According to hybrid DFT (HSE06), trigonal OsMg2TlO6 (P-31c, trigonal) has a theoretical lowest direct bandgap of 2.25 eV and a ρ of 7.51 g cm⁻³.
At the DFT (r2SCAN) level, orthorhombic Be9BO9N (Pmm2, orthorhombic) shows a total magnetic moment per atom of 0.0 μ_B/atom.
At the r2SCAN+rVV10 level, monoclinic Ga4AgP3Se2 (C2, monoclinic) shows a theoretical lowest direct bandgap of 1.32 eV.
At the PBEsol+DMFT at 600 K with a fixed double counting, paramagnetic level, Fe3Co2Al3 (R3m) shows a DMFT gap in the paramagnetic phase of 0.0 eV, a maximum root-mean-square z component of the instantaneous local moment in DMFT of 2.63 μ_B and a max. long-lived local moment mz (DMFT, PM phase) of 2.35 μ_B.
At the DFT (r2SCAN) level, orthorhombic Ge3MoN4 (Pnc2, orthorhombic) shows a formation enthalpy of -0.2 eV per atom.
At the r2SCAN+rVV10 level, monoclinic SnGd2O4 (P2_1/c, monoclinic) shows a ρ of 7.61 g cm⁻³, an energy relative to competing phases of 50 meV per atom and an E_coh of 6.45 eV per atom.
According to DFT (r2SCAN), a (1 1 1)-oriented surface of cubic WTa3 (Pm-3n, cubic) has a surface energy per unit area of 2.9 J/m^2.
According to r2SCAN+rVV10, cubic InZnAg2 (Fm-3m, cubic) has a G of 15 GPa and a Young's modulus of 42 GPa.
According to r2SCAN+D4, monoclinic VNb2Se8S (P2_1/m, monoclinic) has a highest magnetic moment on any atom of 1.18 μ_B, a magnetisation μ0M of 0.00 T, an absolute DOS spin polarization at EF of 0.00 % and an energetic preference for ferromagnetism over the lowest-lying alternative ordering of -14 meV per magnetic atom.
At the hybrid DFT (HSE06) level, o-Zr3N4 shows a theoretical E_gap of 2.0 eV. Experiment gives it a band gap of 1.8 eV (optical absorption).
According to r2SCAN+rVV10, trigonal InZnPTe (P3m1, trigonal) has a formation enthalpy of -0.4 eV per atom.
At the DFT (r2SCAN) level, a (1 0 1)-oriented surface of orthorhombic OsPaY (Pnma, orthorhombic) shows a surface energy per unit area of 1.4 J/m^2.
At the DFT (r2SCAN) level, ceria (CeO2) (Fm-3m, cubic) shows a total magnetic moment per atom of 0.0 μ_B/atom.
According to DFT (r2SCAN), Sc3Ir3SiP2 (P-62m) has a formation enthalpy of -1.4 eV per atom.
According to r2SCAN+U, rhombohedral AlCoO3 (R3c, rhombohedral) (spin-restricted) has a mean atomic volume of 9 Å3/atom.
At the r2SCAN+U level, triclinic Co2As2O5 (P-1, triclinic) shows a G of 28 GPa and a Young's modulus of 69 GPa.